Calculations on potassium lanthanum titanium oxide (K2La2Ti3O10) (I4/mmm, No. 139) with DFT (r2SCAN) (remark: without LO-TO splitting) yield a maximum zone-center phonon frequency (no LO-TO splitting) of 876 cm⁻¹. In experiments on it, the highest zone-centre phonon is 875 cm⁻¹ (powder, FT-Raman spectroscopy). Calculations on C10H8MnO6 (C2/c, No. 15) with r2SCAN+rVV10 (remark: without LO-TO splitting) yield a maximum zone-center phonon frequency (no LO-TO splitting) of 3209 cm⁻¹. With r2SCAN+U, we obtain for La2CoScO6 (Fm-3m) (remark: has imaginary modes; without LO-TO splitting) a maximum zone-center phonon frequency (no LO-TO splitting) of 812 cm⁻¹. Calculations on cesium zinc hydride (Cs2ZnH4) (Pnma, No. 62) with DFT (r2SCAN) (remark: without LO-TO splitting) yield a maximum zone-center phonon frequency (no LO-TO splitting) of 1530 cm⁻¹. Calculations on CsKYb2P2 (P4mm) with r2SCAN+rVV10 (remark: without LO-TO splitting) yield a maximum zone-center phonon frequency (no LO-TO splitting) of 217 cm⁻¹. Calculations on titanium niobium oxide (TiNbO4) (P2_1/c, No. 14) with PBEsol+U (remark: has imaginary modes; without LO-TO splitting) yield a maximum zone-center phonon frequency (no LO-TO splitting) of 822 cm⁻¹. Calculations on AgTaO2(SeO3) (Pbcm, No. 57) with DFT (r2SCAN) (remark: has imaginary modes; without LO-TO splitting) yield a maximum zone-center phonon frequency (no LO-TO splitting) of 1020 cm⁻¹. With r2SCAN+U, we obtain for CaFeTi2O6 (P42/nmc) (remark: has imaginary modes; without LO-TO splitting) a maximum zone-center phonon frequency (no LO-TO splitting) of 777 cm⁻¹. Calculations on weberite-type Gd3NbO7 (Cmcm, No. 63) with DFT (r2SCAN) (remark: has imaginary modes; without LO-TO splitting) yield a maximum zone-center phonon frequency (no LO-TO splitting) of 832 cm⁻¹. Calculations on cobalt gallium sulfide (CoGa2S4) (I-42m, No. 121) with DFT (r2SCAN) (remark: without LO-TO splitting) yield a maximum zone-center phonon frequency (no LO-TO splitting) of 369 cm⁻¹. With DFT (r2SCAN), we obtain for BaPtAsO6 (P312, No. 149) (remark: without LO-TO splitting) a maximum zone-center phonon frequency (no LO-TO splitting) of 697 cm⁻¹. Calculations on Ca2AlTiSi2O9F (P1) with DFT (r2SCAN) (remark: without LO-TO splitting) yield a maximum zone-center phonon frequency (no LO-TO splitting) of 1003 cm⁻¹. Calculations on PbTe (P63/mmc) with r2SCAN+rVV10 (remark: has imaginary modes; without LO-TO splitting) yield a maximum zone-center phonon frequency (no LO-TO splitting) of 119 cm⁻¹. As measured, PbTe (rock salt, Fm-3m) has a highest zone-centre phonon of 18 cm⁻¹ (5 K, optical spectroscopy). Calculations on LiHSeO3 (P2_12_12_1, No. 19) with DFT (r2SCAN) (remark: without LO-TO splitting) yield a maximum zone-center phonon frequency (no LO-TO splitting) of 2936 cm⁻¹. With DFT (r2SCAN), we obtain for Sc4O4Se3 (Amm2, No. 38) (remark: has imaginary modes; without LO-TO splitting) a maximum zone-center phonon frequency (no LO-TO splitting) of 547 cm⁻¹. With DFT (r2SCAN), we obtain for Na2Cu(OH)4 (Pna2_1, No. 33) (remark: without LO-TO splitting) a maximum zone-center phonon frequency (no LO-TO splitting) of 3785 cm⁻¹. With r2SCAN+U, we obtain for ZnIn2CrO6 (P1) (remark: without LO-TO splitting) a maximum zone-center phonon frequency (no LO-TO splitting) of 663 cm⁻¹. Calculations on PrNi2B2C (I4/mmm, No. 139) with DFT (r2SCAN) (remark: without LO-TO splitting) yield a maximum zone-center phonon frequency (no LO-TO splitting) of 1247 cm⁻¹. Calculations on zinc-blende BP (F-43m) with DFT (r2SCAN) (remark: without LO-TO splitting) yield a maximum zone-center phonon frequency (no LO-TO splitting) of 819 cm⁻¹. Experimentally, BP (F-43m) has a highest zone-centre phonon of 794 cm⁻¹ (zinc blende, 300 K, Raman scattering). Calculations on SrZnCl4 (I41/a) with r2SCAN+rVV10 (remark: without LO-TO splitting) yield a maximum zone-center phonon frequency (no LO-TO splitting) of 293 cm⁻¹. Calculations on BaAg2O3 (Pmmn) with DFT (r2SCAN) (remark: has imaginary modes; without LO-TO splitting) yield a maximum zone-center phonon frequency (no LO-TO splitting) of 528 cm⁻¹. Calculations on rubidium copper gallium fluoride (RbCuGaF6) (C2, No. 5) with DFT (r2SCAN) (remark: without LO-TO splitting) yield a maximum zone-center phonon frequency (no LO-TO splitting) of 539 cm⁻¹. Calculations on C4H2N3O4Rb (P21/c) with r2SCAN+rVV10 (remark: without LO-TO splitting) yield a maximum zone-center phonon frequency (no LO-TO splitting) of 3044 cm⁻¹. With r2SCAN+rVV10, we obtain for rock salt MnTe (Fm-3m, No. 225) (remark: without LO-TO splitting) a maximum zone-center phonon frequency (no LO-TO splitting) of 135 cm⁻¹. When MnTe (F-43m) is measured, the highest zone-centre phonon is 190 cm⁻¹ (film, 17 K, Raman scattering).